Calculated properties

## In3PAsSb (space group Pm), -2.4% uniaxial strain along [100]
WC results
calculated bandgap: 0.00 eV

## Ag$_2$HgGeS$_2$Se$_2$ (space group Fmm2)
mBEEF results
calculated bandgap: 0.34 eV

## CsRbMnF5 (space group Pmmm)
GGA-PBEsol results
maximum local spin moment: 3.643 μ_B
MAE (positive for easy axis): -0.068 meV atom⁻¹
magnetocrystalline anisotropy energy density (positive for an easy axis): -0.549 MJ/m³
orbital magnetic moment of the most magnetic element: -0.006 μ_B

## wurtzite InSb, [0001] axis strained uniaxially by +2.4%
HSE12s results
remark: doubtful: the k-mesh, or the interpolation on it, may be too coarse
volume: 35.3 Å³ per atom
lab value: unstrained InSb (F-43m): volume 33.85 Å³/atom (diffraction)

## Ag$_2$TeCl$_6$ (space group R$\bar{3}$), (11$\bar{2}$0) biaxial strain, ε = +1%
r2SCAN+D3(BJ) results
calculated E$_g$^dir: 2.809 eV

## Ni$_2$CoAl$_3$ (space group P3m1)
MACE-MPA-0 (machine-learned potential) results
volume: 12.8 Å³ per atom

## SeOCl2 (space group P21/m)
HSE06+D3 results
mass density: 2.535 g/cm³
nearest-neighbor distance averaged over all atoms: 1.902 Å
unit-cell edge length b: 10.80 Å
β (conventional cell): 94.20 degrees
Cl-site bond distance averaged over the first neighbor shell: 2.204 Å

## Cu$_2$CdSnS$_2$Se$_2$ (space group C2)
r2SCAN meta-GGA results
volume: 22.8 Å³ per atom